First-principles data

CN₂Ti₂Zr (P3m1), uniaxially strained by +1% along [1-100] / PET-OMat-S (machine-learned potential) / cell volume per atom: 10.8 Å^3/atom
2H-I₂Pb, ε_biax = -1.2% in the (0001) plane / MS2 / calculated E_gap: 2.43 eV; vs observed: unstrained I2Pb (P-3m1): band gap = 2.32 eV (298 K, direct)
Sc₂LaAlO₆ (scandium lanthanum aluminum oxide) (R3) / r²SCAN / lowest ω_opt(Γ) (< 0 if imaginary): 80.12 1/cm
HfNbSTe₃ (P3m1) / LDA / calculated E_gap: 0.00 eV
alpha-Sn / PBE / cell volume per atom: 36.5 Å^3/atom; vs observed: volume = 34.19 Å³/atom (diffraction)
CNNbTa (Pmm2) / PBEsol / formation energy per atom: -0.81 eV per atom
As₂HfS₆Tl₂ (P-3) / PBE / reciprocal of the direction-averaged inverse hole effective mass: 0.580 m0 / Hill-averaged shear modulus G_H: 13.59 GPa / isotropic Young's modulus in the Voigt–Reuss–Hill (VRH) scheme: 34.92 GPa / C11: 67.87 GPa / C12: 27.95 GPa
tetragonal BaO₃Ti (P4mm), ε_biax = +0.75% in the (001) plane / PBEsol (remark: doubtful) / min. O–1NN distance: 1.857 Å
InGaP₂ (indium gallium phosphide) (Cm), at p = 2 GPa / PBE+D3 / cell volume per atom: 22.8 Å^3/atom
La2Ni2Ga3Al (Amm2) / MACE-MPA-0 (machine-learned potential) / formation energy per atom: -0.60 eV per atom
α-Ga₂O₃, uniaxially strained by -1% along [0001] / LDA / electron band mass: 0.23 m0; vs observed: Ga2O3 (alpha (corundum, rhombohedral), R-3c): electron mass = 0.316 m_e (film, along c, infrared ellipsometry)
SbSc₃Se₃Te₃ (Pm) / LDA / formation energy per atom: -1.12 eV per atom
Al₂SeTe, two-dimensional (2D) nanosheet, both in-plane lattice constants changed by -1% / PBEsol / mean nearest-neighbour (NN) spacing: 2.509 Å / out-of-plane distance between the outermost atoms: 5.318 Å / min. Al–1NN distance: 2.435 Å / longest Al–neighbour distance in the first coordination sphere: 2.672 Å
CaGa₂ intermetallic (I4₁/amd) / LDA / formation energy per atom: -0.54 eV per atom; vs observed: CaGa2 (P63/mmc): formation enthalpy = -116 kJ/mol (give or take 0.05, at 298 K, by liquid-gallium solution calorimetry)
F₂Ge₂O (C2/m) / r2SCAN+rVV10 / crystal density: 4.277 g/cm³ / mean nearest-neighbour (NN) spacing: 1.912 Å / unit-cell parameter a: 8.625 Å / cell parameter along the b axis: 7.672 Å / unit cell dimension c: 4.755 Å / interaxial angle β in the conventional cell: 100.4 °
LaV₂BiO₆ (lanthanum vanadium bismuth oxide) (R32) / CHGNet 0.3.0 (machine-learned potential) (remark: without LO-TO splitting) / highest Γ-point phonon frequency: 689 1/cm
C₂HfSi (P6₃mc) / PBE / formation energy per atom: -0.08 eV per atom
O₆PbSi₂Sr (P4/mmm) / MACE-MPA-0 (machine-learned potential) / C44: 198.9 GPa
Na₂CoFeF₆ (sodium cobalt iron fluoride) (C2/m) / CHGNet 0.3.0 (machine-learned potential) / lowest ω_opt(Γ) (< 0 if imaginary): 51.03 1/cm
C₂N₂Ti₃V (R3m), ε_biax = -4.5% in the (0001) plane / PBEsol / unit-cell parameter a: 2.847 Å / unit cell dimension c: 30.03 Å / crystal density: 5.828 g/cm³ / mean nearest-neighbour (NN) spacing: 2.055 Å / min. Ti–1NN distance: 2.058 Å / longest Ti–neighbour distance in the first coordination sphere: 2.098 Å
La₂O₃ (lanthanum oxide) (P6/mmm), initialized in the P321 phase / PBE / cell volume per atom: 23.1 Å^3/atom; vs observed: La2O3 (Ia-3): volume = 18.62 Å³/atom (diffraction)
Pb2ZrTiO6 (P4/mmm) / PBE0 / calculated E_gap: 4.02 eV
cubic O₃PbTi (Pm-3m) / PBE+U / cell volume per atom: 12.6 Å^3/atom; vs observed: O3PbTi (P4mm): volume = 12.68 Å³/atom (298 K, diffraction)
CuPt-ordered GaAlAs2 (R3m), -1% biaxial strain in the (0001) plane / PBE / calculated lowest direct bandgap: 0.764 eV
NbOsO₄ (niobium osmium oxide) (Cmmm), uniaxially strained by +2% along [100] / PBE / N(E) within ~0.2 eV of E_F: 0.482 states/eV per atom / strain-induced change in total energy: 6.375 meV/atom / uniaxial normal stress (compression negative): 9.121 GPa
SSeZn₂ (P3m1), P3m1-ordered, unlike-pair fraction 38% / HSE06@PBE / calculated E_gap: 2.56 eV
anatase O₂Ti, ε_biax = +0.5% in the (110) plane / PBEsol / unit-cell parameter a: 3.772 Å / unit cell dimension c: 9.611 Å / crystal density: 3.878 g/cm³ / mean nearest-neighbour (NN) spacing: 1.931 Å / min. O–1NN distance: 1.931 Å / longest O–neighbour distance in the first coordination sphere: 1.989 Å; vs observed: unstrained O2Ti (anatase, I41/amd): a = 3.79, c = 9.51 Å, density = 3.9 g/cm³ (theoretical density)
rock-salt CNb (Fm-3m), ε_biax = +2.4% in the (001) plane / r²SCAN / lowest ω_opt(Γ) (< 0 if imaginary): 431.5 1/cm
ReMo₃S₈ (rhenium molybdenum sulfide) (Imm2) / optB88-vdW / calculated E_gap: 0.00 eV
GaInPSb (R3m), uniaxially strained by +1.6% along [0001] / revPBE+D3 / cell volume per atom: 27.7 Å^3/atom
Si2C3 (I-4m2), -2.4% uniaxial strain along [001] / Tersoff (force field) / strain-induced change in total energy: 7.760 meV/atom / uniaxial normal stress (compression negative): -11.02 GPa
PbMg₂N₂ (lead magnesium nitride) (P-3m1) / PBE / cell volume per atom: 14.9 Å^3/atom